DFT results

Within RS-DDH, C₁₀H₈N₂ in P2₁/c (uniaxial strain ε = +2% along [001]) is found to have a calculated E_g (direct) of 5.811 eV.
Within HSE12, GeSi4C5 in P3m1 is found to have a calculated E_g (direct) of 4.321 eV.
Within r²SCAN, ordered MnSi₀.₅Ge₀.₅ in P2₁ is found to have a net spin moment of 1.06 μB/atom. In experiments on MnSi0.5Ge0.5 (alloy, B20 cubic chiral, P213), the saturation moment per atom is 0.5 μB (high-field magnetization).
TiSSe in C2 (C2-ordered) was studied in PET-OMAD-S (machine-learned potential), where its configurational energy (I212121 ordering taken as zero) equals 0.835 meV/atom.
Within r²SCAN+SOC, WRuCu in I4mm (lattice parameters set to NbRuCu values) is found to have an average DOS within approximately ±0.2 eV of the Fermi level of 0.670 states/eV per atom, a largest atomic spin magnetic moment of 0.463 μ_B and a max. abs. orbital moment on a single atom of 0.035 μ_B.
Within MS2, SrZrBiSbO8 in Cm (remark: doubtful: it includes the strain energy of another functional's geometry) is found to have a formation enthalpy of -2.03 eV/atom.
PbSn₂Mg₂Te₅ in I4mm (uniaxial strain ε = +3% along [110]) was studied in r²SCAN, where its energy relative to the unstrained structure equals 7.937 meV/atom and its σ (uniaxial, tension positive) equals 2.604 GPa.
Within PET-MAD-S 1.6 (machine-learned potential), ordered InP₀.₅Sb₀.₅ in Pmc2₁ is found to have a cell volume per atom of 30.0 Å³ per atom.
Within GGA-PBEsol, MnFe₂Al₃ in P4/mmm is found to have a C13 of 138.3 GPa, a C33 of 250.3 GPa, a C44 of 143.9 GPa, a largest atomic spin magnetic moment of 2.134 μ_B, a magnetocrystalline anisotropy energy E_MCA (positive favors an easy axis) of 0.066 meV/atom and a volumetric magnetocrystalline anisotropy K_mc (positive for easy axis, negative for easy plane) of 0.890 MJ/m³.
Within HSE, CdP2 in Pna21 (+1% biaxial strain in the (100) plane) is found to have a calculated band gap E_g of 2.15 eV. As measured, unstrained CdP2 (P43212) has a band gap of 2.02 eV (single crystal, 293 K).
HgPtF₆ in R-3 was studied in AM05 (remark: doubtful), where its harmonic average of the effective mass of holes over crystal directions equals 3.250 m_e.
Within rev-vdW-DF2, InGaAl4Se6 in Cm is found to have a cell volume per atom of 26.0 Å³ per atom.
Within r²SCAN, ZrPt₂S₆ in C2/m is found to have a calculated E_g (direct) of 1.312 eV.
Within TM, rock-salt CaO in Fm-3m (-2.4% uniaxial strain along [110]) is found to have a cell volume per atom of 13.7 Å³ per atom. In experiments on unstrained CaO (Fm-3m), the volume is 13.91 Å³/atom (diffraction).
Within PBEsol+DMFT, PdInSn in R3m (lattice parameters set to AgInSn values) is found to have a highest long-lived on-site d-electron moment in the paramagnetic (PM) phase of 0.000 μ_B, a maximum instantaneous local moment of a d shell of 0.657 μ_B and a m*/m_band of 1.006.
Within DFT-LDA, TiZrPtS₆ in P3m1 (P = 3 GPa) is found to have a calculated band gap E_g of 0.00 eV.